formula, space group, system, theory, remark, theoretical direct band gap [eV], observed
ordered Ge2Sn0.5Si0.5N4, #160, +0.5% equibiaxial strain in (0001), HSE06+D3(BJ), -, 2.780, -
Sc2O2Se, #139, -, RPBE, -, 1.998, -
Cu3PSe4, Pmn21, +0.5% biaxial strain in the (100) plane, HSEsol, -, 1.050, "Cu3PSe4 (Pmn21): optical gap = 1.4 eV (at room temperature, by diffuse reflectance, on a powder)"
ordered Ge0.875Si0.125, #156, -, PBE0, -, 1.324, -
GeBi4Te7, #164, -0.5% equibiaxial strain in (0001), HSE06@PBE, -, 0.686, unstrained GeBi4Te7 (P-3m1): band gap = 0.22 eV (0 K)
monoclinic ZrO2, -, -0.8% equibiaxial strain in (010), rev-vdW-DF2, -, 3.726, "unstrained ZrO2 (monoclinic, P21/c): smallest direct gap = 5.3 eV (electron energy loss spectroscopy)"
KNbO3, Pm-3m, -, BLYP, -, 2.115, -
TlGeBrI2, #8, -, PBEsol0, -, 1.992, -
WSeTe, #156, -, LDA (VWN), -, 0.760, -
GeSiN2O, #8, -, HSEsol, -, 4.813, -
Ta3SbO10, #99, -, GGA-PBE, -, 1.114, -
rutile HfO2, P42/mnm, "+3% uniaxial strain along [110], other dimensions held", GGA-PBEsol, -, 3.786, unstrained HfO2 (phase not stated): smallest direct gap = 5.9 eV
Sc2SeTe2, -, "isolated sheet, uniaxially strained in-plane by +1.2%, normal to a shortest lattice vector", HSE, -, 1.919, -
Ba2CdGe2O7, P-421m, on the lattice of Ba2ZnGe2O7, PBE0@PBE, -, 5.597, -
ordered In0.5Ga0.5P0.5Sb0.5, #25, -, r²SCAN, doubtful: the gap is so narrow that the bands may be crossed or inverted, 0.024, -
ordered InSe0.25S0.75, #6, -, LDA, -, 1.253, -